A sheet of PbSe was studied in DFT (PBEsol), where its minimum optical phonon frequency ω_min at the Γ point (imaginary modes negative) equals 36.37 cm^-1. Within PET-OMat-S (machine-learned potential), Fe1 Ni1 Pd1 Pt1 (space group Pmmm) (ε_biax = +2.4% in the (010) plane, all other strains zero) is found to have an elastic strain energy of 17.80 meV/atom and a direction-averaged in-plane stress σ_ip (positive for tension) of 8.436 GPa. Within DFT (PBEsol), InBAl2N4 (space group P-42m) is found to have a V/N of 10.2 Å³/atom. Na3Li3Cl4I2 (space group P2/m) (+3% biaxial strain in the (100) plane, other dimensions held) was studied in DFT (PBEsol), where its m_h* (harmonic average over directions) equals 0.632 m₀, its elastic strain energy equals 5.626 meV/atom and its direction-averaged in-plane stress σ_ip (positive for tension) equals 1.497 GPa. tetragonal perovskite monostrontium ruthenate (space group I4/mcm) (+2.4% strain applied along the [100] axis) was studied in SevenNet-0 (machine-learned potential), where its elastic strain energy equals 2.600 meV/atom and its tension-positive uniaxial stress equals 2.786 GPa. Cd1 Mg1 O6 Sn2 (space group R3) was studied in DFT (PBE), where its density equals 6.219 g/cm^3, its mean nearest-neighbour distance equals 2.091 Å, its lattice parameter along the a axis equals 5.449 Å, its lattice parameter c equals 14.64 Å and its mean distance between the magnesium site and the 3 closest atoms equals 2.105 Å. Ni1 Si1 Ti1 (space group P6̄2m) was studied in SevenNet-0 (machine-learned potential), where its elastic stiffness constant C44 equals 82.92 GPa, its Poisson's ratio ν_H in the Hill approximation equals 0.337, its speed of sound (longitudinal, polycrystalline) equals 6.857 km s⁻¹, its isotropic aggregate V_S equals 3.401 km s⁻¹ and its elastic Debye temperature θ_D equals 481.6 K. Within r2SCAN meta-GGA, Nb1 P2 Ta1 (space group P3m1) is found to have a density of 8.662 g/cm^3, a mean nearest-neighbour distance of 2.530 Å, a lattice parameter along the a axis of 3.386 Å, a lattice parameter c of 19.45 Å and a mean distance between the phosphorus site and the 6 closest atoms of 2.540 Å. Within SCAN, Eu1 Ge1 N2 (space group P3m1) is found to have a V/N of 15.6 Å³/atom. Within PET-OMAD-S (machine-learned potential), Pt1 S8 Sn3 (space group R3̄m) (ε_biax = +1.6% in the (0001) plane, all other strains zero) is found to have an elastic strain energy of 3.106 meV/atom and a direction-averaged in-plane stress σ_ip (positive for tension) of 1.350 GPa. YF3 (space group Pm-3m) was studied in DFT (PBE), where its bulk modulus K equals 73 GPa. Within DFT (PBE), Fe1 Mn1 O6 Y2 (space group P6̄m2) (remark: not the ground state) is found to have a magnetic moment of 0.82 μB per atom. La2FeAlO6 (space group Fm-3m) was studied in MACE-MPA-0 (machine-learned potential), where its VRH shear modulus G equals 97.85 GPa, its E_VRH equals 244.6 GPa, its elastic stiffness constant C11 equals 279.8 GPa, its elastic stiffness constant C12 equals 104.8 GPa, its elastic stiffness constant C44 equals 105.4 GPa and its Poisson's ratio ν_H in the Hill approximation equals 0.250. Within HSEsol, Cu3PSe4 (space group Pmn21) (+1% biaxial strain in the (100) plane, other dimensions held) is found to have a calculated band gap of 1.01 eV. Experiment gives unstrained Cu3PSe4 (Pmn21) a band gap of 1.4 eV (powder, 295 K, diffuse reflectance). Al1 Th1 (space group Cmcm) (+1.2% strain applied along the [100] axis) was studied in r2SCAN meta-GGA, where its minimum optical phonon frequency ω_min at the Γ point (imaginary modes negative) equals 82.54 cm^-1. Within r2SCAN meta-GGA, C1 Mo4 N5 Ta2 (space group P3m1) is found to have a lattice parameter along the a axis of 2.889 Å, a lattice parameter c of 17.23 Å, a density of 11.04 g/cm^3 and a mean nearest-neighbour distance of 2.186 Å. Within HSE06@PBE, Si2GeN4 (space group P21/m) is found to have a calculated lowest direct bandgap of 5.376 eV. Within DFT (PBE), Al1 Ni6 Ru1 (space group P4/mmm) is found to have a D(E) averaged from about 0.2 eV below to about 0.2 eV above E_F of 1.081 states/eV per atom, a spin polarization around the Fermi energy of -19.53 % and a largest on-site spin moment of 1.298 μB. Within DFT (PBE), Fe1 O6 Ru1 Sb2 (space group C2/m) is found to have a minimum first-shell coordination distance d_min of Fe of 1.998 Å and a maximum first-shell Fe–neighbour separation r_max of 2.039 Å. Within MACE-MPA-0 (machine-learned potential), Ba2 O6 Pb1 Zr1 (space group P4/mmm) is found to have a bulk modulus K of 124 GPa. Within EAM (force field), L11 NiCu (ε_biax = +2% in the (0001) plane, all other strains zero) is found to have an elastic strain energy of 9.937 meV/atom and a direction-averaged in-plane stress σ_ip (positive for tension) of 6.615 GPa. Within DFT (PBEsol), CdZnO2 (space group Cm) (Cm order with 61% unlike pairs) is found to have a lattice parameter along the a axis of 17.56 Å, a b of 3.360 Å, a lattice parameter c of 5.968 Å, a density of 6.275 g/cm^3, a mean nearest-neighbour distance of 2.025 Å and a β (conventional cell) of 108.9 deg. Within SevenNet-l3i5+D3(BJ) (machine-learned potential), W4SeS7 (space group R3m) is found to have a V/N of 17.6 Å³/atom. Within DFT (PBE), Co10 Os3 Tm2 (space group P4/mbm) (remark: 4f levels left out) is found to have a calculated k-mesh bandgap (can be wider than the actual bandgap, values under 0.1 eV given as 0) of 0.00 eV.